Calculated properties

FeGaO2F2 (I41md) / r²SCAN+U / D_calc 5.01 g/cc / formation energy ΔEcp relative to the most competing phases 103 meV per atom
TmAg₂In (Fm-3m, cubic) / r2SCAN / V/N 20.4 Å³ per atom; vs experiment: volume 20.24 Å³/atom (diffraction)
Ge₂AsP₃ (Pnma, orthorhombic) / HSE06 with spin-orbit coupling / theoretical energy gap 1.65 eV
Cs₂V₄O₁₁ (C2/m, monoclinic), non-spin-polarized / r²SCAN+U / D_calc 2.65 g/cc
CsBa₃GeCl₃ (Pm-3m, cubic) / HSEsol / D_calc 4.24 g/cc / formation energy ΔEcp relative to the most competing phases 30 meV per atom
Sr₂CaF₆ (P3₁12, trigonal) / DD-r²SCANH with spin-orbit coupling / offset of the lowest direct gap above the band gap computed with DD-r²SCANH 0.10 eV
ZrTiFe₂Co₄ (P4/mmm, tetragonal) / r2SCAN / net spin moment 1.43 Bohr magnetons per atom
K₂LiLuP₂ (P-4m2, tetragonal) / r²SCANh / theoretical smallest direct gap 3.10 eV / D_calc 3.44 g/cc / formation energy ΔEcp relative to the most competing phases -23 meV per atom